First-principles data

Sc3InBi2O4 in Amm2 by r2SCAN+rVV10 → V/N 17.5 Å3/atom
tetragonal LiBS2 in I-42d by DFT (LDA) → V/N 14.0 Å3/atom
tetragonal GaPdMg in I4mm by DFT (r2SCAN) → V/N 15.9 Å3/atom
orthorhombic AlAg in Pnma by DFT (PBEsol) → V/N 16.8 Å3/atom [measured: AlAg (R-3m): volume = 17.18 Å³/atom (diffraction)]
tetragonal InFrO2 in I-42d, under uniaxial strain of +2% in the [100] direction by SCAN+rVV10 → V/N 21.4 Å3/atom
hexagonal SnGe in P-6m2 by GFN1-xTB (tight binding) → V/N 28.3 Å3/atom
NaRb2TlF6 in R-3, -1.5% biaxial strain in the (0001) plane by DFT (r2SCAN) → V/N 16.8 Å3/atom
3R-WS2 in R3m by PET-OMat-S+D3(BJ) (machine-learned potential) → V/N 17.6 Å3/atom [measured: volume = 17.74 Å³/atom (diffraction)]